Calculated properties

At the DFT-r2SCAN level, Re2Ag [Cmmm] shows a density of states within about 0.2 eV of the Fermi energy of 0.828 states/eV per atom. According to MACE-MPA-0 (machine-learned potential), cubic Ir-Al compound Ir₃Al [Pm3̄m, #221] has a ΔEf of -0.35 eV atom⁻¹. According to SCAN, orthorhombic GeO₂Sn [Pmc2₁, #26] has a hole effective mass mh* harmonically averaged over directions of 0.553 mₑ. According to DFT-r2SCAN, TiZr2Ta5Si4 [Cmm2] (-3% uniaxial strain along [010], other dimensions held) has an average nearest-neighbor distance ⟨dNN⟩ of 2.610 Å, a minimum first-shell coordination distance d_min of Si of 2.552 Å and a maximum first-shell Si–neighbour separation r_max of 2.668 Å. At the DFT-r2SCAN level, IrCuAl [P3m1] (on the lattice of CoCuAl) shows a total DOS at the Fermi energy of 0.423 states/eV per atom and an average Fermi velocity of 6.144 10⁵ m/s. According to DFT (LDA), hexagonal MoS₂Se₂V [P6̄m2, #187] (under 4.5 GPa pressure) has an atomic volume of 16.7 Å³ per atom. According to DFT-PBEsol, FeWN2 [P-6m2] (+2.25% shear strain between [11-20] and [0001]) has a density of states within about 0.4 eV of the Fermi energy of 0.550 states/eV per atom, a maximum atom-resolved spin moment of 2.393 Bohr magnetons, a strain energy of 0.474 meV per atom and a τ_shear of 1.006 GPa. At the PET-OMAD-S (machine-learned potential) level, B1 AsSc shows an atomic volume of 19.8 Å³ per atom. As measured, it has a volume of 20.39 Å³/atom (diffraction).